Simulation summary

Within G0W0 with spin-orbit coupling, SrZn2As2 (space group P-3m1) is found to have a theoretical E_gap of 1.19 eV. A (112) slab of Ir6BeZnGa4 (space group P4mm) was studied in DFT-r2SCAN, where its surface energy γ equals 1.94 J/m². Within r2SCAN+rVV10, from the elastic constants, Hf3Zr3O10Se2 (space group Pc) is found to have a compressional wave speed in the polycrystal of 6.18 km s⁻¹, a transverse elastic wave velocity vt of the polycrystalline material of 3.45 km s⁻¹ and a θD from the elastic constants Cij of 491 K. WGeSi (space group I4mm) was studied in DFT-r2SCAN, where its average volume per atom equals 14.2 A^3/atom. La3CSb (space group Pnma) was studied in DFT-r2SCAN, where its formation energy from the elements equals -0.76 eV per atom. LiMnPd14S16 (space group C2) was studied in DFT-r2SCAN, where its theoretical E_gap equals 0.13 eV. Al6C3N2 (space group R-3m) was studied in DFT-r2SCAN, where its density equals 3.05 g cm⁻³, its decomposition energy (negative if stable) equals 102 meV/atom and its E_coh equals 5.55 eV per atom. Experiment gives Al6C3N2 (R-3m) a density of 3.076 g/cm³ (X-ray density, X-ray diffraction). LaAgGaTaO6 (space group P21) was studied in DFT-r2SCAN, where its density equals 8.24 g cm⁻³, its decomposition energy (negative if stable) equals 57 meV/atom and its E_coh equals 6.09 eV per atom. Within DFT-r2SCAN, Ta14HgGa3SnC10 (space group P3m1) is found to have a density of 13.54 g cm⁻³, a decomposition energy (negative if stable) of 24 meV/atom, an E_coh of 7.48 eV per atom and a DOS(EF) of 0.23 per eV per atom. Within DFT-r2SCAN, SrScHf2N4 (space group Imma) is found to have a formation energy from the elements of -1.74 eV per atom. Within DFT-r2SCAN, Be2B2O5 (space group C2/c) is found to have a theoretical direct band gap of 6.43 eV. Within DFT-PBEsol, CsPd14AgBS2 (space group P1) is found to have a modulus of rigidity (G) of 29 GPa and a Young modulus of 76 GPa. Within HSE06 with spin-orbit coupling where it matters, over all directions, Mg7Zn3O10 (space group P-6m2) is found to have a me* of 0.35 mₑ. Within DFT-HSE06, CuGa5S8 (space group P-42m) is found to have a theoretical direct band gap of 2.43 eV and a theoretical Eg^SOC of 2.26 eV. When CuGa5S8 (amorphous) is measured, the band gap is 2.0 eV (film, spray-pyrolysed). Within DFT-PBEsol, a (20-21) slab of ScCo3B2 (space group P6/mmm) (spin-restricted) is found to have a work function Φ of 4.39 eV. Within DFT-r2SCAN, a (131) slab of Pt3CuAl (space group Cmcm) is found to have a work function Φ of 4.95 eV. Ba2ScS3 (space group C2/m) was studied in r2SCAN+rVV10, where its density equals 4.39 g cm⁻³, its decomposition energy (negative if stable) equals 136 meV/atom, its E_coh equals 5.19 eV per atom and its DOS(EF) equals 0.37 per eV per atom. Within r2SCANh, Zn15SnS16 (space group I-43m) is found to have a theoretical Eg^SOC of 1.98 eV, a density of 4.13 g cm⁻³ and a decomposition energy (negative if stable) of 54 meV/atom. InGa3Sb3As (space group P63mc) was studied in r2SCAN+rVV10, where its net spin moment equals 0.00 μB per atom. Within r2SCAN+rVV10, Sc4Ge5Cl (space group Cmcm) is found to have a formation energy from the elements of -0.96 eV per atom. Y5TaN6 (space group C2/m) was studied in DFT-PBEsol, where its surface energy of the most stable facet and termination equals 1.19 J/m² and its work function ϕ of the energetically favoured termination of the easiest-to-form crystal face equals 1.90 eV. TaIr2 (space group Pnma) (no spin) was studied in DFT-r2SCAN, where its formation energy from the elements equals -0.68 eV per atom. Within DFT-r2SCAN, a (100) slab of half-Heusler ThPtSn (remark: may be polar) is found to have a surface energy γ of 1.36 J/m². CuAlSiTe4 (space group Pc) (carriers: holes) was studied in DFT-HSE06, where its HSE06 hole effective mass along the lightest direction equals 0.21 mₑ, its HSE06 hole effective mass along the heaviest direction equals 0.80 mₑ, its assured hole density-of-states effective mass (HSE06) equals 0.43 mₑ, its hole Fermi surface complexity factor (HSE06) equals 1.1, its assured hole Fermi surface complexity factor (HSE06) equals 1.1 and its smallest HSE06 direct gap between the top two valence bands near the band edge equals 0.25 eV. Within DFT-HSE06, IrPS (space group P213) is found to have a theoretical direct band gap of 3.21 eV, a theoretical Eg^SOC of 2.62 eV, a density of 9.46 g cm⁻³ and a decomposition energy (negative if stable) of 13 meV/atom. When IrPS (pyrite type) is measured, the density is 9.4 g/cm³ (298 K, X-ray density). Na2HfCl6 (space group R-3) was studied in HSE06+D3, where its theoretical direct band gap equals 5.54 eV, its theoretical Eg^SOC equals 5.42 eV, its density equals 3.26 g cm⁻³ and its decomposition energy (negative if stable) equals 9 meV/atom. Within DFT-r2SCAN, hexagonal Gd2O3 is found to have an average volume per atom of 14.2 A^3/atom. In experiments on Gd2O3 (Ia-3), the volume is 15.70 Å³/atom (diffraction). Rb2YPd5As2 (space group Cmcm) was studied in DFT-r2SCAN, where its theoretical E_gap equals 0.00 eV. Within DFT-r2SCAN, LiReO4 (space group P-1) is found to have a weighted surface energy γ̄ (Wulff shape) of 0.13 J/m², a fractional area of the dominant set of symmetry-equivalent faces on the Wulff polyhedron of 34 %, a degree of flatness of the equilibrium particle shape of 1.19, a Wulff shape elongation of 1.63, a Wulff shape sphericity Ψ of 0.81 and a ΔEf (5 nm particle) of -1.971 eV per atom. Within DFT-r2SCAN, Hf9GeTe17 (space group P3m1) is found to have a formation energy from the elements of -0.89 eV per atom. Zr2RuPd2Pb2 (space group I4/mmm) was studied in DFT-r2SCAN, where its average volume per atom equals 20.9 A^3/atom. Within DFT-r2SCAN, a (102) slab of ordered K0.5Na0.5P (space group P212121) is found to have a surface energy γ of 0.32 J/m².